Calculated properties

Crystal & Symmetry & System & Functional & Remark & Result & experiment \\
\hline
In2B3As5 & Fmm2 & under 0.5 GPa pressure & rVV10 & - & D(E) averaged from about 0.2 eV below to about 0.2 eV above EF 0.367 states/eV per atom & - \\
InBAlAs3 & Imm2 & - & HSE06 & - & calculated direct gap Eg,dir 0.898 eV & - \\
Ge2TeSe & Pmc21 & - & rVV10 & - & a-axis lattice constant 4.134 Å; cell parameter along the b axis 4.546 Å; c-axis length 11.81 Å; density 5.265 g/cm^3; average nearest-neighbour interatomic distance 2.668 Å; shortest Ge nearest-neighbour distance 2.586 Å & - \\
BaAu5 & P6/mmm & [1-100] axis strained uniaxially by +3% & r2SCAN & doubtful & c-axis length 4.508 Å & unstrained BaAu5 (CaZn5 type, P6/mmm): a = 5.69, c = 4.54 Å \\
zinc telluride & - & biaxially strained by +2.4% in the (001) plane & LDA & - & calculated direct gap Eg,dir 1.065 eV & unstrained ZnTe (cubic, F-43m): band gap 2.26 eV (300 K) \\
Au3InSb & P2/m & [001] axis strained uniaxially by -1.5% & PBEsol & - & a-axis lattice constant 5.903 Å; cell parameter along the b axis 4.837 Å; c-axis length 7.537 Å; density 12.78 g/cm^3; average nearest-neighbour interatomic distance 2.765 Å; shortest In nearest-neighbour distance 2.720 Å & - \\
Y6ScInN8 & C2/m & [001] axis strained uniaxially by +0.75% & PBE & - & a-axis lattice constant 22.27 Å; cell parameter along the b axis 3.420 Å; c-axis length 5.991 Å; density 5.891 g/cm^3; average nearest-neighbour interatomic distance 2.394 Å; shortest Y nearest-neighbour distance 2.372 Å & - \\
Zr9CoNi6Tl14 & Fm-3m & - & PBE & - & maximum local spin moment 1.620 μ_B & - \\
Ga2AlN3 & Immm & uniaxial ε_[100] = -3%, ε⊥ = 0 & PBE & - & calculated direct gap Eg,dir 1.532 eV & Ga2AlN3 (alloy, P63mc): band gap 4.09 eV (film, photoluminescence peak) \\
CuAu-type InGaAs2 & - & - & r2SCAN+D3(BJ) & - & calculated VBM–CBM gap 0.32 eV & Ga0.5In0.5As (alloy): band gap 0.8 eV (polycrystal, 100 K, direct, n = 5e16 to 2.5e18 cm-3, photoconductivity) \\
Zn2STe & P3m1 & - & PET-MAD-S 1.6 (machine-learned potential) & - & elastic stiffness coefficient c44 24.71 GPa; isotropic Poisson ratio (VRH) 0.290; polycrystalline longitudinal sound velocity 4.350 km/s; polycrystalline transverse sound velocity 2.365 km/s; Debye temperature derived from elastic moduli 272.6 K & - \\
γ-TiCu & P4/nmm & - & r2SCAN+rVV10 & - & volume per atom 14.0 Å³ per atom & volume 14.22 Å³/atom (diffraction) \\